DFT results

compound; symmetry; system; observed; method; result
InGa2PSb2; Imm2, no. 44; (010) surface, d_slab = 4.3 Å; -; PBEsol; "⟨dNN⟩ 2.520 angstrom; film thickness (nucleus to nucleus) 4.440 angstrom; shortest interatomic contact 2.420 angstrom"
chloromagnesite (magnesium chloride); -; two-dimensional structure, N = 4 layers; bulk MgCl2 (R-3m): band gap = 7.5 eV (estimated from Cl K X-ray emission and absorption spectra); PBE+D3(BJ); calculated minimum direct band gap 5.710 eV
Cd2SeTe; P3m1; (11-20) surface, 8.9 Å film; -; r2SCAN; ionisation energy 5.83 eV
Na5LiC6; Imm2, no. 44; -; -; PBEsol; me* 0.83 m_e